[r2SCAN] GaSn₂Sb in I-42d, In_Ga, substitution level 1/8: lattice parameter a = 6.392 angstrom, c-axis lattice parameter = 12.83 angstrom, avg. dopant–NN distance (4 neighbors) = 2.787 angstrom, relative variation of the volume per atom = 1.330 %
[r2SCAN] Mg3Sc4Ru in P4/mmm: lattice parameter a = 3.250 angstrom, c-axis lattice parameter = 16.51 angstrom, ρ = 3.369 g/cm³, average distance from each atom to its closest neighbor = 3.019 angstrom, shortest interatomic distance = 2.752 angstrom
[optB88-vdW] hexagonal Ni₃Sn: density of states within about 0.4 eV of the Fermi energy = 0.916 states/eV per atom
[HSE06] Ni₂SnSb in P-6m2, (11-20) surface, 5.9 Å slab: calculated band gap Eg = 0.0 eV
[r2SCAN] In2AlN3 in I-4m2, (100) surface, 10.1 Å film: specific surface energy = 1.7 J/m2
[HISS] Sr₆SiSn₂ in P-62m: calculated band gap Eg = 0.2 eV
[HSE06] AgAlS2 in Pna21, (100) surface, 13.2 Å film: EA = 3.7 eV
[vdW-DF2] YZr₄Ru₅ in P4/mmm: density of states within about 0.2 eV of the Fermi energy = 0.314 states/eV per atom
[SevenNet-l3i5 (machine-learned potential)] Ti8SiGeC4S2 in Imm2: polycrystalline transverse sound velocity = 4.298 km/s, θD from the mean sound velocity = 608.2 K
[PBEsol] TaFePt₁₄ in P4/mmm, neutral Oᵢ, 32-atom host supercell: density of states within about 0.4 eV of the Fermi energy = 1.004 states/eV per atom, electron spin polarization in an energy window around EF = -3.73 %, total spin moment ms of the cell = 8.854 μ_B, maximum site-projected spin moment = 3.259 μ_B
[HSE06] layered perovskite K₂SrTa₂O₇, F_O (site 1 of 3), substitution level 1/14: calculated widest DOS gap near the Fermi level EF = 3.735 eV, calculated ε(lowest unoccupied) − ε(highest occupied) = 0.000 eV; vs experiment: undoped K2SrTa2O7 (I4/mmm): band gap = 3.8 eV (powder, diffuse reflectance)
[r2SCAN+rVV10] HfSe3 in P21/m: lattice parameter a = 5.404 angstrom, lattice parameter b = 3.726 angstrom, c-axis lattice parameter = 9.463 angstrom, lattice angle β of the conventional cell = 97.62 degrees; vs experiment: a = 5.379 Å (295 K, powder X-ray diffraction, on the paper's own axes)
[r2SCAN+SOC] VIr₅ in Cmmm, (100) surface, 3.8 Å slab: density of states within about 0.2 eV of the Fermi energy = 1.476 states/eV per atom
[r2SCAN] V₂Pt₃ in I4/mmm, (110) surface, 7.6 Å slab: E_vac − EF = 4.9 eV
[r2SCAN] Cs₂Rh₂NiS₄ in Fmmm, (110) surface, 7.6 Å slab: net magnetic moment μ = 0.1 μB per atom
[PBEsol] RbCo₂Se₂ in I4/mmm, Te_Se, substitution level 1/10: density of states within about 0.4 eV of the Fermi energy = 0.853 states/eV per atom, electron spin polarization in an energy window around EF = 22.19 %, total spin moment ms of the cell = 8.947 μ_B, maximum site-projected spin moment = 0.829 μ_B
[HSE06] PdNi₂Au₃Sn₆ in P-3m1, (10-10) surface, 3.6 Å slab (remark: doubtful: it includes the strain energy of another functional's geometry): specific surface energy = 0.8 J/m2
[HSE06+D3(BJ)] SnW₂MoS₈ in P-6m2: calculated widest DOS gap near the Fermi level EF = 0.539 eV, calculated ε(lowest unoccupied) − ε(highest occupied) = 0.539 eV
[LDA] YZnAsO in R-3m, (11-20) surface, 3.9 Å slab: EA = 3.4 eV
[MACE-MPA-0 (machine-learned potential)] PtAl₄Si in R-3m (remark: without LO-TO splitting): maximum zone-center phonon frequency (no LO-TO splitting) = 287 1/cm
[HSE06] Mg₅MnPt₆ in Immm (remark: doubtful: it includes the strain energy of another functional's geometry): heat of formation = -1.0 eV per atom
[r2SCAN] NbV2Ga2 in C2/m, (001) surface, 4.8 Å film: E_vac − EF = 3.2 eV
[SevenNet-0 (machine-learned potential)] high-pressure clinoenstatite (magnesium metasilicate) in C2/c, Pb_Si, substitution level 1/8: substitutional energy = 7.3 eV
[HSE06] La₃SO₃ in R-3, neutral Cuᵢ, 28-atom host supercell (remark: doubtful: a hybrid seldom loses a moment, so this one has probably kept a false state from its start): calculated widest DOS gap near the Fermi level EF = 2.351 eV, calculated ε(lowest unoccupied) − ε(highest occupied) = 0.000 eV, total spin moment ms of the cell = 0.125 μ_B, maximum site-projected spin moment = 0.031 μ_B